Task: estimate the optB86b-vdW result for layered Cs3Sb2I9.
Answer: average volume per atom 45.0 Å3/atom
Experiment gives it a volume of 45.73 Å³/atom (diffraction).

Task: estimate the PBE+D3 result for phenacite-type Ge3N4.
Answer: average volume per atom 12.5 Å3/atom

Q: What does BEEF-vdW give for half-Heusler TiNiSn?
A: The average volume per atom is 17.8 Å3/atom.
Measurements on it find a volume of 17.47 Å³/atom (diffraction).

Task: estimate the r2SCAN+D4 result for Sr-åkermanite (Sr2MgSi2O7) (space group P-421m).
Answer: average volume per atom 13.7 Å3/atom
Experimentally, it has a volume of 13.81 Å³/atom (293 K, diffraction).

Q: What does DFT-PBEsol give for GaBr3 (space group P21/c)?
A: The average volume per atom is 34.2 Å3/atom.
In experiments on GaBr3 (P21/c), the volume is 32.76 Å³/atom (diffraction).

Task: estimate the DFT (r2SCAN) result for MnNb2O6 (space group Pbcn).
Answer: average volume per atom 11.7 Å3/atom
Measurements on it find a volume of 11.73 Å³/atom (diffraction).

Task: estimate the BEEF-vdW result for CeCo3B2 (space group P6/mmm).
Answer: average volume per atom 11.2 Å3/atom
When CeCo3B2 (P6/mmm) is measured, the volume is 11.23 Å³/atom (diffraction).

Q: What does rev-vdW-DF2 give for KSbSe2 (space group P-1)?
A: The average volume per atom is 30.6 Å3/atom.
Experiment gives it a volume of 30.48 Å³/atom (diffraction).

Task: estimate the r2SCANh result for eitelite Na2Mg(CO3)2.
Answer: average volume per atom 10.3 Å3/atom
In experiments on it, the volume is 10.54 Å³/atom (diffraction).

Q: What does DFT-PBEsol give for Rh2Si (space group Pnma)?
A: The average volume per atom is 13.0 Å3/atom.

Q: What does r2SCANh give for La2O2Te (space group I4/mmm)?
A: The average volume per atom is 22.4 Å3/atom.
In experiments on La2O2Te (I4/mmm), the volume is 22.26 Å³/atom (diffraction).

Q: What does r2SCAN+rVV10 give for AlAs?
A: The average volume per atom is 22.7 Å3/atom.
When AlAs (F-43m) is measured, the volume is 22.67 Å³/atom (diffraction).

Task: estimate the DFT-PBE result for CsErZnSe3 (space group Cmcm).
Answer: average volume per atom 30.9 Å3/atom
As measured, it has a volume of 29.45 Å³/atom (153 K, diffraction).

Task: estimate the DFT (LDA) result for FeB-type YPt.
Answer: average volume per atom 20.9 Å3/atom

Task: estimate the PET-OMATPES (a learned potential that was trained on r2SCAN), at its own relaxed structure and not DFT's result for Ir2S3 (space group Pbcn).
Answer: average volume per atom 15.9 Å3/atom

Task: estimate the r2SCAN+D3 result for Cu2NiSn (space group Fm-3m).
Answer: average volume per atom 13.2 Å3/atom
Measurements on it find a volume of 13.26 Å³/atom (diffraction).

Q: What does HSEsol give for AlB2-type TiB2 (space group P6/mmm)?
A: The average volume per atom is 8.3 Å3/atom.
As measured, it has a volume of 8.55 Å³/atom (diffraction).

Task: estimate the DFT-PBE result for cubic Cs2KMnF6.
Answer: average volume per atom 19.5 Å3/atom

Task: estimate the hybrid DFT (HSE06) result for rock-salt LiCl.
Answer: average volume per atom 16.7 Å3/atom
In the lab, it shows a volume of 17.00 Å³/atom (diffraction).

Task: estimate the optB88-vdW result for CeNi2Al3 (space group P6/mmm).
Answer: average volume per atom 16.3 Å3/atom

Task: estimate the DFT-PBE result for chalcopyrite CdSnP2 (space group I-42d).
Answer: average volume per atom 26.2 Å3/atom

Q: What does SCAN give for NaCl-type ThC?
A: The average volume per atom is 19.1 Å3/atom.

Task: estimate the rev-vdW-DF2 result for Mn3B4 (space group Immm).
Answer: average volume per atom 7.9 Å3/atom
In the lab, it shows a volume of 8.24 Å³/atom (diffraction).

Task: estimate the optB86b-vdW result for Eu2O2(SO4) (space group C2/c).
Answer: average volume per atom 12.5 Å3/atom
Measurements on it find a volume of 12.36 Å³/atom (diffraction).